First-principles data

C7H6ClN3O4S2 in P1, +1% biaxial strain in the (001) plane | DD-r2SCANH | computed lowest direct bandgap: 6.282 eV
orthorhombic Ni3CoZr2Ge3 in Amm2 | OFR2 | electronic DOS in a window of about ±0.2 eV centered on the Fermi energy: 0.661 states/eV per atom
tetragonal Ga12AuPtSr2 in I4/mmm | HSE03 | computed bandgap energy: 0.00 eV
trigonal MgPb5Se3Te3 in P3m1, cell parameters taken from Pb5CdSe3Te3 | DFT-HSE06 | computed lowest direct bandgap: 1.100 eV
AlMo2Mn in F-43m | RPA@PBEsol (remark: not the ground state; doubtful: it includes the strain energy of another functional's geometry) | heat of formation: -0.03 eV atom⁻¹
triclinic Ba2OHI in P-1, P-1 configuration, 43% heteroatomic pairs | DFT-r2SCAN | cell volume per atom: 29.6 Å³/atom
MnPtS2 in R-3m, spins alternating (0001) planes | DFT-r2SCAN | computed bandgap energy: 0.00 eV
orthorhombic Al3Rh5 in Cmmm | HSE12s+SOC | electronic DOS in a window of about ±0.2 eV centered on the Fermi energy: 0.330 states/eV per atom
hexagonal AlYCO in P6_3mc | AM05 | heat of formation: -1.61 eV atom⁻¹
hexagonal Al2PtTa6 in P-62m | DFT-r2SCAN | density ρ: 14.06 g cm⁻³ | average nearest-neighbor distance: 2.685 angstrom | length of lattice vector a: 7.289 angstrom | lattice parameter c: 3.426 angstrom | Ta-site bond distance averaged over the first neighbor shell: 3.003 angstrom
tetragonal FeCs2F5 in P4/mmm | DFT-HSE06 | magnetization M: 0.00 Bohr magnetons per atom
phenanthrene (C14H10), at 3 gigapascals | MACE-MPA-0+D3(BJ) (machine-learned potential) (remark: doubtful: it relaxed to a cell whose proportions differ from the given one's by over 8%) | minimum optical phonon frequency ω_min at the Γ point (imaginary modes negative): 58.24 cm⁻¹
trigonal GaSnInF6 in P3 | DFT (LDA) | electron band mass: 0.59 mₑ
tetragonal Ir2MoHg in P4/mmm | DFT-r2SCAN | density ρ: 17.76 g cm⁻³ | average nearest-neighbor distance: 2.723 angstrom | length of lattice vector a: 2.842 angstrom | lattice parameter c: 7.882 angstrom | average Hg-site bond length (12 nearest neighbors): 2.916 angstrom
Nb3Co3Pt2 in Pmm2 | MACE-MPA-0 (machine-learned potential) | minimum optical phonon frequency ω_min at the Γ point (imaginary modes negative): 54.93 cm⁻¹
trigonal Al5InP2As4 in P3m1, at 1 gigapascals | DFT (LDA) | computed lowest direct bandgap: 1.201 eV
monoclinic Ga2InNAsP in Cm | DFT-PBEsol | total energy with respect to the Pm configuration with 67% unlike-atom pairs: 5.304 meV per atom
tetragonal FeW2B2 in P4/mbm, +1.5% axial strain in the [001] direction | PBEsol+SOC | electronic DOS in a window of about ±0.2 eV centered on the Fermi energy: 0.517 states/eV per atom | maximum spin magnetic moment on a single atom: 1.494 Bohr magnetons | largest orbital moment magnitude on any atom: 0.104 Bohr magnetons
orthorhombic HfAu2BaSe4 in I222 | DFT-r2SCAN | reciprocal of the direction-averaged inverse hole effective mass: 0.614 mₑ | isotropic shear modulus μ (Hill approximation): 8.97 GPa | modulus of elasticity (Hill average): 24.38 GPa | Voigt-Reuss-Hill Poisson ratio ν_VRH: 0.358 | polycrystalline longitudinal elastic wave velocity vl: 2.359 km s⁻¹
orthorhombic Ag3AsS4 in Pmn2_1, at 1.5 gigapascals | DFT-r2SCAN | cell volume per atom: 21.6 Å³/atom; vs lab value: Ag3AsS4 (Pmn21) at ambient pressure: volume = 22.33 Å³/atom (diffraction)
Ga2Se2Te in I41md, -1% biaxial strain in the (100) plane | MS-PBEl | computed bandgap energy: 2.00 eV
cubic ZnCoPtTa in F-43m | PBEsol+SOC (remark: not the ground state) | electronic DOS in a window of about ±0.2 eV centered on the Fermi energy: 0.750 states/eV per atom | maximum spin magnetic moment on a single atom: 1.181 Bohr magnetons | largest orbital moment magnitude on any atom: 0.062 Bohr magnetons
monoclinic KrF3 in P2_1/c, at 1 gigapascals | HSE06+D3(BJ) | computed bandgap energy: 4.86 eV
orthorhombic AlGa4As3Sb2 in Imm2 | DFT-HSE06 | computed lowest direct bandgap: 0.967 eV